Q: What does r2SCAN meta-GGA give for orthorhombic Ba2CuPdO4 (Pmma, #51)?
A: The density is 6.20 g/cm³ and the cohesive energy is 4.73 eV/atom.

Q: What does r²SCAN+U+rVV10 give for MnO(OH) (P1)?
A: The calculated least direct gap is 0.60 eV.

Task: estimate the G0W0 from r²SCAN, before the exciton result for rhombohedral KNb(BO3)2 (R-3, #148).
Answer: calculated band gap by G0W0, before the exciton 5.14 eV

Measurements on CrOBr (Pmmn) find a volume of 17.40 Å³/atom (diffraction).
Task: estimate the r²SCAN+rVV10 result for orthorhombic chromium oxybromide (Pmmn, #59).
Answer: volume 17.3 Å³ per atom

Task: estimate the HSE06 hybrid DFT result for Na3AlP2 (Ibam).
Answer: calculated least direct gap 2.37 eV

Task: estimate the r2SCAN meta-GGA result for orthorhombic ThMnNi4 (Cmmm, #65).
Answer: formation energy -0.37 eV per atom

Q: What does r2SCAN meta-GGA give for tetragonal lanthanum ditelluride (P4/nmm, #129)?
A: The net magnetic moment is 0.00 μB per atom.

Q: What does r2SCAN meta-GGA give for NaCuMn2O6 (P63/mcm)?
A: The density is 4.04 g/cm³ and the cohesive energy is 4.53 eV/atom.

Task: estimate the r2SCAN meta-GGA result for cubic MgPdTe (F-43m, #216).
Answer: formation energy -0.74 eV per atom

Task: estimate the r2SCAN meta-GGA result for monoclinic Gd3SbO3 (C2/m, #12).
Answer: largest atomic moment 6.85 μB

Task: estimate the r2SCAN meta-GGA result for hexagonal LuCo3Ni2 (P6/mmm, #191).
Answer: net magnetic moment 0.97 μB per atom

Q: What does r2SCAN meta-GGA give for triclinic Al2Cr2S5 (P1, #1)?
A: The volume is 19.8 Å³ per atom.

Q: What does r2SCAN meta-GGA give for tetragonal Nb2Zn (I4/mmm, #139)?
A: The density is 8.32 g/cm³, the energy above competing phases is 149 meV/atom, the cohesive energy is 4.76 eV/atom and the states at Fermi level is 0.77 per eV per atom.

Q: What does r²SCAN+D4 give for trigonal Sb6Te7Se2 (P-3m1, #164)?
A: The net magnetic moment is 0.00 μB per atom.

Task: estimate the r2SCAN meta-GGA result for rhombohedral Tl4Ca3F12 (R-3m, #166).
Answer: net magnetic moment 0.00 μB per atom

As measured, Cu2CdGeS4 (orthorhombic, Pmn21) has a band gap of 2.05 eV.
Task: estimate the DFT (PBE) result for tetragonal copper cadmium germanium sulfide (I-42m, #121).
Answer: calculated least direct gap 0.27 eV

Q: What does r²SCAN+rVV10 give for monoclinic Th3O2Te3Cl2 (P2_1/m, #11)?
A: The formation energy is -2.56 eV per atom.

Task: estimate the r²SCAN+U result for trigonal beryllium molybdate (P3_121, #152).
Answer: bulk modulus 16 GPa

Task: estimate the r2SCAN meta-GGA result for tetragonal VSiO4 (I4_1/amd, #141).
Answer: density 4.15 g/cm³, energy above competing phases 239 meV/atom and cohesive energy 6.03 eV/atom

Q: What does DFT (PBE) give for rhombohedral Ce5Ir13 (R-3m, #166)?
A: The formation energy is -0.65 eV per atom.

In the lab, KYbO2 (R-3m) shows a saturation moment per atom of 0.3675 μB (powder, 0.54 K, pulsed-field magnetization).
Q: What does r2SCAN meta-GGA give for tetragonal KYbO2 (I-42d, #122)?
A: The net magnetic moment is 0.25 μB per atom.

Q: What does HSEsol give for cubic cesium tin bromide (Pm-3m, #221)?
A: The formation energy is -1.30 eV per atom.

Task: estimate the r2SCAN meta-GGA result for tetragonal CsMn4As3 (P4/mmm, #123).
Answer: net magnetic moment 0.00 μB per atom

Q: What does r2SCAN meta-GGA give for tetragonal Sr2LaTi2O7 (I4mm, #107)?
A: The formation energy is -3.44 eV per atom.

Q: What does r2SCAN meta-GGA give for KCo2Sn2 (I4/mmm) (no spin)?
A: The formation energy is 0.24 eV per atom.

Q: What does r²SCAN+rVV10 give for Y2Ni2BeGe2 (I4/mmm)?
A: The largest atomic moment is 0.12 μB, the magnetisation is 0.08 T, the size of the spin polarisation at Fermi level is 15 % and the lead of parallel spins over the best other order is 33 meV per magnetic atom.

Q: What does r2SCAN meta-GGA give for RbOs2O6 (Fd-3m)?
A: The largest atomic moment is 0.79 μB and the size of the spin polarisation at Fermi level is 0.0 %.

Q: What does r2SCAN meta-GGA give for tetragonal Ba2ScPaO6 (P4/mmm, #123)?
A: The net magnetic moment is 0.00 μB per atom.

Task: estimate the HSE06 hybrid DFT result for orthorhombic Tl2Ag3InTe4 (Pmn2_1, #31).
Answer: calculated least direct gap 0.94 eV

Task: estimate the r²SCAN+U result for orthorhombic NiTi2O5 (Cmc2_1, #36).
Answer: density 4.29 g/cm³ and energy above competing phases 44 meV/atom

Task: estimate the r²SCAN+U result for monoclinic sodium cobalt silicate.
Answer: calculated least direct gap 3.21 eV

Task: estimate the r2SCAN meta-GGA result for Na2FeSiS4 (I222).
Answer: largest atomic moment 3.30 μB, magnetisation 0.22 T and lead of parallel spins over the best other order 0.0 meV per magnetic atom